Simulation summary

SevenNet-l3i5 (machine-learned potential) run on V2N (I41/amd) (remark: without LO-TO splitting) finished: highest-frequency Γ mode without LO–TO splitting = 634 1/cm
DFT-PBE run on Ag₄Co (P1̄) (remark: doubtful: it includes the strain energy of another functional's geometry) finished: heat of formation = 0.3 eV atom⁻¹
DFT-PBE run on Y₃NTe₃ (P6̄2m) finished: heat of formation = -1.5 eV atom⁻¹
DFT-HSE06 run on Ge2PBr, sheet finished: computed band-gap energy = 1.7 eV
DFT-PBEsol run on Ti₂CaBaO₆ (Fm3̄m) finished: computed smallest direct gap = 1.786 eV
rSCAN run on Sn₄Pt (Ccce) finished: volume per atom = 24 Å^3/atom; vs experimental value: volume 23.39 Å³/atom (diffraction)
DFT-PBE run on Si3GeSn2 (I-4m2), at 3 GPa finished: computed smallest direct gap = 0.287 eV
DFT (LDA) run on cubic MoPbO₃ finished: mean density of states in a window of roughly ±0.2 eV centred on E_F = 0.401 states/eV per atom
DFT-r2SCAN run on Ta₂MoWS₈ (P3m1), (0001) biaxial strain, ε = -1.5% finished: mean density of states in a window of roughly ±0.4 eV centred on E_F = 0.303 states/eV per atom
DFT (LDA) run on Bi₃Au (Pm3̄m) (remark: doubtful) finished: mean density of states in a window of roughly ±0.2 eV centred on E_F = 0.536 states/eV per atom, ⟨v_F⟩ = 5.717 10⁵ m/s, relative energy vs. the Fm3̄m polymorph = -1.90 meV per atom
GW (G0W0 from PBE) run on ZnMg₃O₄ (Pmmm), under uniaxial strain of -1% in the [100] direction finished: computed band-gap energy = 5.3 eV
LDA+SOC run on Mo2ReS3Se3, sheet, -1.5% biaxial strain in its plane (remark: doubtful) finished: vacuum work function = 4.3 eV
DFT-PBEsol run on CdSiO3 (Pmn21), at 2 GPa finished: computed smallest direct gap = 1.661 eV; vs experimental value: CdSiO3 (P21/c) at ambient pressure: band gap 5.1 eV (powder, 10 K, synchrotron UV-VUV luminescence excitation edge)
Buckingham (force field) run on TiO₂ (P3₁21), under uniaxial strain of +0.8% in the [11̄00] direction finished: volume per atom = 21 Å^3/atom; vs experimental value: unstrained TiO2 (P42/mnm): volume 10.41 Å³/atom (diffraction)
r²SCAN+rVV10 run on L10 AuNi, spins antiparallel between neighbouring (100) planes (remark: doubtful) finished: mean density of states in a window of roughly ±0.4 eV centred on E_F = 1.074 states/eV per atom
MACE-MPA-0 (machine-learned potential) run on NbTaP₂ (Imm2), under uniaxial strain of -0.5% in the [010] direction finished: strain energy per atom = 0.372 meV per atom, applied uniaxial stress (σ > 0 for tension) = -1.544 GPa